DFT results

LAK predicts that AlCuNb2 (Pmmm) (+0.5% biaxial strain in the (001) plane) (remark: doubtful) has a mean Fermi velocity of 3.754 10⁵ m/s.

PET-OMat-S (machine-learned potential) predicts that Ni3RuSi8 (C2/m) has a bulk modulus of 158 GPa.

PBE+U predicts that NaNi5O6 (C2/m) has a largest spin moment on one atom of 1.740 μB.

DFT-PBE predicts that Cd8Se3Te5 (Pm) (-3.6% uniaxial strain along [010]) (remark: doubtful: the gap is so narrow that the bands may be crossed or inverted) has a theoretical smallest direct gap of 0.073 eV.

DFT-HSE06 predicts that CsTlTiCl6 (P3m1) has a theoretical smallest direct gap of 3.546 eV.

PET-OMAD-S (machine-learned potential) gives AuBiSe2 (P3m1) a volume of 29.7 Å³ per atom.

DFT (LDA) predicts that AlInN2 (Pna2_1) (-1% uniaxial strain along [010]) has an electron effective mass of 0.21 electron masses.

DFT (LDA) predicts that tin dibromide (Pnma) (-1.2% biaxial strain in the (001) plane) has a theoretical smallest direct gap of 2.281 eV. Experiment gives unstrained SnBr2 (Pnma) a band gap of 3.4 eV (powder, 300 K, diffuse reflectance).

DFT-PBEsol gives hcp elemental magnesium a density of states within about 0.2 eV of the Fermi level of 0.434 states/eV per atom, a Drude plasma energy (mean over directions) of 7.777 eV, a Drude plasma energy (in the basal plane) of 7.600 eV, a Drude plasma energy (along c) of 8.118 eV, a resistivity times mean free path, ρλ (mean over directions) of 9.356 10⁻¹⁶ Ω m² and a resistivity times mean free path, ρλ (in the basal plane) of 9.639 10⁻¹⁶ Ω m².

DFT-PBEsol predicts that RuNi3Ge2Si2 (Pm) has a mean distance from the Ru site to its 10 nearest neighbours of 2.584 Å.

DFT-PBEsol gives AlNi2O4 (Fd-3m) (remark: doubtful) a density of states within about 0.4 eV of the Fermi level of 0.521 states/eV per atom and a spin polarisation near the Fermi level of 68.07 %.

PBE0 predicts that S2Se2SnTi (P3m1) (-3% biaxial strain in the (0001) plane) (remark: doubtful: the step to a band edge, which was taken from another method's bands, may not hold here) has a theoretical smallest direct gap of 1.387 eV.

DFT-PBE predicts that CoFeNi2 (F-43m) has a formation energy of 0.03 eV per atom.

WC predicts that AlBN2 (P3m1) (-2% biaxial strain in the (0001) plane) has a theoretical band gap of 3.45 eV.

DFT-PBE gives HfMo2N4Zr (P-6m2) (-1% biaxial strain in the (0001) plane) a strain normal to the (0001) plane of 0.573 %.

PBE+SOC predicts that Ga2AlN3 (P3m1) (remark: doubtful: it includes the strain energy of another functional's geometry) has a formation energy of -0.88 eV per atom.

non-SCC DFTB (tight binding) predicts that SiO2 (P6222) (+2% uniaxial strain along [0001]) has an energy relative to the unstrained cell of 1.609 meV/atom and a uniaxial stress, positive in tension of 2.034 GPa.

DFT-r2SCAN predicts that rocksalt vanadium(III) nitride has a volume of 8.7 Å³ per atom. Measurements on it find a volume of 8.77 Å³/atom (diffraction).

DFT-PBEsol predicts that In2GaAlO6 (P-6m2) (+1% biaxial strain in the (11-20) plane) has an energy relative to the unstrained cell of 1.825 meV/atom and a mean in-plane stress, positive in tension of 2.839 GPa.

mBJ gives O9Pb3Sn2Zr (Pmm2) a theoretical smallest direct gap of 3.068 eV.

DFT (LDA) gives Ga8P3As5 (Amm2) an electron effective mass of 0.05 electron masses.

PBE+D3 predicts that InGa6P2Sb5 (R3m) has a formation energy of -0.18 eV per atom.

SevenNet-l3i5 (machine-learned potential) predicts that GeLi4P4Si (Amm2) (remark: doubtful: it relaxed to a cell whose proportions differ from the given one's by over 8%) has a formation energy of -0.17 eV per atom.

PBE+D3(BJ) predicts that Ga4In4SSe7 (P3m1) (-1.5% biaxial strain in the (0001) plane) has a hole mass (harmonic mean over directions) of 0.372 m_e, an energy relative to the unstrained cell of 3.879 meV/atom and a mean in-plane stress, positive in tension of -1.484 GPa.